First-principles data

tetragonal Zn3Ru in I4/mmm, (100) facet, t_film = 3.7 Å | HSE | calculated band-gap energy: 0.00 eV
IrNi5 in P-62m, (10-10) surface, 7.5 Å film | LDA | calculated band-gap energy: 0.00 eV
monoclinic Sr5N2Se2 in C2/m, (100) facet, t_film = 11.5 Å | HSEsol | calculated band-gap energy: 1.59 eV
monoclinic SnWS2Te2 in Cm | HSE12s | calculated band-gap energy: 0.00 eV
tetragonal HgRb2GeSe4 in I-4, (100) facet, t_film = 11.6 Å | HSE | calculated band-gap energy: 2.20 eV
monoclinic CrClBr2 in C2/m | r²SCAN+rVV10 | calculated band-gap energy: 1.94 eV
trigonal Sr2NH (strontium nitride hydride) in P-3m1 | HSE | calculated band-gap energy: 2.56 eV
monoclinic MnMo2V6 in C2/m, (010) facet, t_film = 8.5 Å | r²SCAN+rVV10 | calculated band-gap energy: 0.00 eV
orthorhombic CrSi2 (chromium disilicide) in Fddd, (010) facet, t_film = 9.5 Å | r²SCAN | calculated band-gap energy: 0.00 eV [experiment: bulk CrSi2 (hexagonal C40, P6222): band gap 0.4 eV (quoted from earlier experiments)]
triclinic Al4GaInP6 in P1 | GW (G₀W₀@r²SCAN) | calculated band-gap energy: 2.49 eV
orthorhombic Al2GaPdLa in Imm2 | optB88-vdW | calculated band-gap energy: 0.00 eV
ZnPt5Sc2, (100) slab, slab thickness of about 8 Å, indexed in the ordered cell, Pt atoms nearest the surface replaced with Ir | MVS | calculated band-gap energy: 0.00 eV